Simulation summary

[PBE] HfTiFe2H2 (Amm2), -1.6% biaxial strain in the (001) plane: volume = 10.2 Å³ per atom
[PET-MAD-S 1.6 (machine-learned potential)] SnSSe, two-dimensional structure, -0.8% equibiaxial in-plane strain: energy relative to the unstrained cell = 1.523 meV/atom, mean in-plane stress, positive in tension = -0.761 N/m
[PBEsol] MoTi3CN3 (Amm2, #38), -3% (001) biaxial strain: longest distance from Mo to its first shell of neighbours = 2.308 Å, strain normal to the (001) plane = 1.893 %
[SevenNet-0 (machine-learned potential)] rock salt KCl: bulk modulus = 13 GPa; vs experiment: bulk modulus 17.4 GPa (ultrasonic)
[PW91] ordered Hf0.5Zr0.5O2 (R-3m, #166): computed smallest direct gap = 3.636 eV
[PBEsol] TiSiC2 (P63mc): formation energy = -0.10 eV per atom
[PBEsol] ZrTi3O8 (Cm), +3% uniaxial strain along [100], other dimensions held: mean distance to the nearest neighbour = 1.936 Å, shortest distance from O to its first shell of neighbours = 1.889 Å, longest distance from O to its first shell of neighbours = 2.192 Å
[SevenNet-0 (machine-learned potential)] Fe2PtNi (Cmmm): bulk modulus = 112 GPa
[PET-OMat-S (machine-learned potential)] Cu3Ru (Fm-3m, #225): volume = 12.5 Å³ per atom
[PBEsol] ferroelectric orthorhombic HfO2: computed smallest direct gap = 4.557 eV; vs experiment: HfO2 (monoclinic, P21/c): smallest direct gap 5.61 eV (powder, 300 K, diffuse reflectance)
[PBEsol] rock-salt ZrC (Fm-3m): density of states within about 0.2 eV of the Fermi level = 0.153 states/eV per atom, mean Fermi velocity = 5.631 10⁵ m/s
[PBE] Sn2ZnCdO6 (R3, #146) (remark: without LO-TO splitting): highest zone-center phonon = 561 cm⁻¹